{"compound": "AlNi6As", "space_group": "P4/mmm", "method": "GGA-PBEsol", "stiffness matrix element C33 [GPa]": 298.5, "stiffness matrix element C44 [GPa]": 118.9, "Hill-averaged Poisson ratio": 0.306, "longitudinal acoustic velocity (polycrystalline average) [km s⁻¹]": 6.250, "transverse sound velocity vt of the polycrystalline aggregate [km s⁻¹]": 3.307, "ΘD (elastic) [K]": 495.6}
{"compound": "AuSbSe2", "space_group": "R-3m", "method": "GGA-PBEsol", "cell volume per atom [A^3/atom]": 30}
{"compound": "Zn2KBO3Cl2", "space_group": "R32", "method": "r²SCAN", "cell volume per atom [A^3/atom]": 21}
{"compound": "Cd5S3Se2", "space_group": "I-4m2", "system": "+2% strain applied along the [001] axis", "method": "Stillinger-Weber (force field)", "minimum optical phonon frequency ω_min at the Γ point (imaginary modes negative) [cm^-1]": 61.28}
{"compound": "AsSeCl", "space_group": "P3m1", "system": "+1.5% biaxial strain in the (0001) plane", "method": "PET-MAD-S 1.6+D3(BJ) (machine-learned potential)", "energy relative to the unstrained structure [meV per atom]": 3.133, "average in-plane normal stress (+ tensile, − compressive) [GPa]": 1.360}
{"compound": "Sc2CdO4", "space_group": "P-42m", "system": "cell parameters taken from CdGa2O4", "method": "B3LYP", "computed minimum direct band gap [eV]": 4.896}
{"compound": "AuTe2S", "space_group": "Cm", "method": "GGA-PBEsol", "remark": "without LO-TO splitting", "highest phonon wavenumber at q = 0 (without LO–TO splitting) [cm^-1]": 241}
{"compound": "IrTi3Zr2", "space_group": "R-3m", "method": "GGA-PBEsol", "stiffness matrix element C33 [GPa]": 256.9, "stiffness matrix element C44 [GPa]": 53.61, "Hill-averaged Poisson ratio": 0.327, "longitudinal acoustic velocity (polycrystalline average) [km s⁻¹]": 5.261, "transverse sound velocity vt of the polycrystalline aggregate [km s⁻¹]": 2.669, "ΘD (elastic) [K]": 341.4}
{"compound": "OsCsF6", "space_group": "R-3", "system": "+1.5% strain applied along the [1-100] axis", "method": "vdW-DF-cx", "computed bandgap energy [eV]": 1.2}
{"compound": "Cd3Mg3S4Se2", "space_group": "P4mm", "method": "GGA-PBEsol", "remark": "without LO-TO splitting", "highest phonon wavenumber at q = 0 (without LO–TO splitting) [cm^-1]": 308}
{"compound": "Al5GaNAs5", "space_group": "P3m1", "method": "HSEsol", "CBM effective mass [m_0]": 0.15}
{"compound": "Zn4BeS4Te", "space_group": "R3m", "method": "HSE06", "cell volume per atom [A^3/atom]": 20}
{"compound": "Ga7MgSr2", "space_group": "C222", "method": "optB86b-vdW", "remark": "doubtful: it includes the strain energy of another functional's geometry", "formation energy from the elements [eV atom⁻¹]": -0.4}
{"compound": "AlTa2", "space_group": "Fmmm", "method": "r²SCAN", "cell volume per atom [A^3/atom]": 17}
{"compound": "GeSi5C6", "space_group": "Pmm2", "system": "cell parameters taken from SnSi5C6", "method": "GLLB-SC", "computed minimum direct band gap [eV]": 2.496}
{"compound": "Ga4Zn2InMgBa2", "space_group": "C222", "method": "GGA-PBEsol", "formation energy from the elements [eV atom⁻¹]": -0.4}
{"compound": "AgCrTe4", "space_group": "P2/m", "method": "r²SCAN", "remark": "not the ground state", "density of states N(E) averaged over approximately EF ± 0.2 eV [states/eV per atom]": 0.290, "spin polarisation of the electronic states near the Fermi level [%]": -18.45, "highest spin magnetic moment among all atomic sites [Bohr magnetons]": 3.192}
{"compound": "Al3GaPN2As", "space_group": "Pm", "method": "HSE06", "cell volume per atom [A^3/atom]": 15}
{"compound": "MgPb3SnTe5", "space_group": "R3m", "method": "r²SCAN+SOC", "remark": "doubtful: it includes the strain energy of another functional's geometry", "formation energy from the elements [eV atom⁻¹]": -0.5}
{"compound": "La2RbCsO4", "space_group": "P-6m2", "system": "-1.5% (0001) biaxial strain", "method": "GGA-PBEsol", "remark": "without LO-TO splitting", "highest phonon wavenumber at q = 0 (without LO–TO splitting) [cm^-1]": 439}
{"compound": "AuCaP", "space_group": "P63/mmc", "method": "rMS-RPBEl", "formation energy from the elements [eV atom⁻¹]": -0.9}
{"compound": "AuLa2", "space_group": "Fm-3m", "method": "SevenNet-0 (machine-learned potential)", "minimum optical phonon frequency ω_min at the Γ point (imaginary modes negative) [cm^-1]": 72.20}
{"compound": "ZnNaSH", "space_group": "R-3m", "method": "r²SCAN+D3(BJ)-ATM+SOC", "formation energy from the elements [eV atom⁻¹]": -0.8}
{"compound": "Bi2Al3AgTe2", "space_group": "P-4m2", "method": "HSE06", "computed minimum direct band gap [eV]": 0.702}
{"compound": "pyrite-type SnO2", "system": "+1% [111] uniaxial strain, lateral dimensions fixed", "method": "HSE06", "remark": "without LO-TO splitting", "highest phonon wavenumber at q = 0 (without LO–TO splitting) [cm^-1]": 661, "experimental value": "unstrained SnO2 (rutile, P42/mnm): highest zone-centre phonon = 782 cm⁻¹ (single crystal, B2g, Raman active)"}
{"compound": "KLiBe2Sb2", "space_group": "P-3m1", "method": "GGA-PBEsol", "cell volume per atom [A^3/atom]": 21}
{"compound": "Pt2Ni2W", "space_group": "C2/m", "method": "BEEF-vdW", "formation energy from the elements [eV atom⁻¹]": -0.2}
{"compound": "MgTiO3", "space_group": "R32", "method": "GGA-PBEsol", "formation energy from the elements [eV atom⁻¹]": -2.8, "experimental value": "MgTiO3 (R-3): formation enthalpy = -1570 kJ/mol (298 K, Kubaschewski's thermochemical tables)"}
{"compound": "Ti3O", "space_group": "R-3c", "method": "r²SCAN", "cell length a [angstrom]": 5.132, "lattice constant c [angstrom]": 14.29, "theoretical density [g/cm³]": 4.877, "mean NN distance [angstrom]": 2.065}
{"compound": "PbBa4O5", "space_group": "I4", "method": "r²SCAN+rVV10", "remark": "doubtful: it includes the strain energy of another functional's geometry", "formation energy from the elements [eV atom⁻¹]": -2.6}
{"compound": "Ge2Pb5C", "space_group": "Pmm2", "method": "HSE06", "remark": "doubtful: it relaxed to a cell whose proportions differ from the given one's by over 8%", "minimum optical phonon frequency ω_min at the Γ point (imaginary modes negative) [cm^-1]": 13.07}
{"compound": "NiAs-type ScTe", "space_group": "P63/mmc", "system": "-1.5% strain applied along the [11-20] axis", "method": "LDA", "remark": "without LO-TO splitting", "highest phonon wavenumber at q = 0 (without LO–TO splitting) [cm^-1]": 240}